Cd3Ir2 in P-3m1, constrained to the Ir2In3 lattice by DFT (r2SCAN) (remark: without LO-TO splitting) -> highest Γ-point phonon frequency 217 cm⁻¹
Sn3S2Se4 in P-3m1 by DFT (LDA) -> atomic volume 23.8 A^3/atom
palladium tetrafluoride in Fdd2, +2.4% (001) biaxial strain by r2SCAN+D3(BJ)-ATM -> lowest ω_opt(Γ) (< 0 if imaginary) 61.30 cm⁻¹
CuLaMgP2 in P3m1, -1.6% (11-20) biaxial strain by DFT (PBEsol) (remark: without LO-TO splitting) -> highest Γ-point phonon frequency 390 cm⁻¹
Mg3CaAs2N6 in P1 by DFT (r2SCAN) -> atomic volume 12.7 A^3/atom
In3Al2GaP6 in C2/m by DFT (r2SCAN) -> B_0 93 GPa
hafnium diselenide in R-3m, +3% (0001) biaxial strain by Hartree-Fock -> calculated E_g^dir 8.348 eV; vs lab value: unstrained HfSe2 (1T, P-3m1): smallest direct gap = 2.02 eV (reflectivity)
Sb4AlNAs4 in I-4, +1% uniaxial strain along [110], other dimensions held by TASK (remark: doubtful: the gap is so narrow that the bands may be crossed or inverted) -> calculated E_gap 0.12 eV
Ag2CuIn in Pmmm by PET-OMat-S (machine-learned potential) (remark: doubtful) -> atomic volume 17.5 A^3/atom
Mg2HfZr7Zn2 in I4mm by hybrid DFT (HSE06) -> atomic volume 21.9 A^3/atom
Mg2Sc2Pt4B in I4/mmm by PET-OMat-S (machine-learned potential) (remark: doubtful: the cell is unstable against strain in DFT) -> elastic constant C11 116.9 GPa, elastic constant C12 131.6 GPa, elastic constant C13 99.66 GPa, elastic constant C33 176.8 GPa, elastic constant C44 6.55 GPa
Sn6S5Se in P-3m1 by MACE-MPA-0 (machine-learned potential) -> B_0 56 GPa
BaCaBeSb2 in Cmc21, at 0.5 GPa by r2SCANh+SOC -> atomic volume 29.7 A^3/atom
InKO2 in P63/mmc, -1% (11-20) biaxial strain by MACE-MPA-0 (machine-learned potential) -> lowest ω_opt(Γ) (< 0 if imaginary) 49.68 cm⁻¹
Hg2Cd2SeTe3 in R3m by DFT (LDA) -> lowest ω_opt(Γ) (< 0 if imaginary) 18.11 cm⁻¹
Al4GeSnO10 in Amm2 by DFT (r2SCAN) -> density 4.585 g cm⁻³, mean nearest-neighbour distance 1.850 Å, cell length a 9.772 Å, lattice parameter b 3.600 Å, c 9.456 Å, average distance from the Sn site to its 6 nearest neighbors 2.053 Å
HgZnCd4Se6 in Cm by HISS+SOC -> calculated E_gap 1.45 eV
Mo2BGe in P63/mmc by SG4 -> density of electronic states g(E) within roughly 0.2 eV on either side of the Fermi level 0.478 states/eV per atom
silver mercury iodide in I-42m by DFT (PBEsol) -> formation energy per atom -0.42 eV/atom
Pd6InCd2MgSi2 in R3m by HSE03 -> calculated E_gap 0.00 eV
In2AuSrGe in I4mm, [110] axis strained by +1%, remaining dimensions unchanged by hybrid DFT (HSE06) -> lowest ω_opt(Γ) (< 0 if imaginary) 55.21 cm⁻¹
lead(IV) chloride in I-42m, P = 6 GPa by PET-OMat-S+D3(BJ) (machine-learned potential) -> lowest ω_opt(Γ) (< 0 if imaginary) 62.27 cm⁻¹
In2GaAsPSb in Cm by HISS -> calculated E_gap 0.88 eV
ZnHg2Cd2Se5 in Cm, constrained to the Cd2Hg2ZnS5 lattice by hybrid DFT (HSE06) -> calculated E_g^dir 1.137 eV
TiAgInSn in Pmmm, on the lattice of ZrAgInSn by PBEsol+DMFT -> largest paramagnetic-state d-shell local moment at long times 0.318 μB, largest instantaneous d-shell moment m_inst 1.739 μB, quasiparticle mass enhancement 1.255
Cd3MgSe3S in R3m by WC -> conduction-band effective mass 0.11 m0
LaBaN4 in C2 by DFT (PBEsol) -> formation energy per atom -0.84 eV/atom
PdRb2H6 in Fm-3m, P = 3 GPa by DFT (r2SCAN) -> atomic volume 14.9 A^3/atom
Sn2VNb5 in P-4m2 by TM (remark: doubtful: it includes the strain energy of another functional's geometry) -> formation energy per atom -0.26 eV/atom
CoC2N2S2 in C2/m by SCAN+rVV10 -> largest on-site spin moment 2.546 μB; vs lab value: ordered moment = 3.02 μB (for Co, at 1.5 K, by neutron diffraction, on a powder)
InSr2NaI4Br2 in P1 by r2SCAN+D3(BJ)-ATM -> directional harmonic mean hole mass ⟨1/m_h*⟩⁻¹ 3.591 m0, largest normal-mode wavenumber at the simulation cell's Brillouin-zone center 161.6 cm⁻¹
MgMnPd4Au2N2 in I4/mmm by PBEsol+DMFT (remark: not the ground state) -> largest paramagnetic-state d-shell local moment at long times 3.729 μB, largest instantaneous d-shell moment m_inst 3.866 μB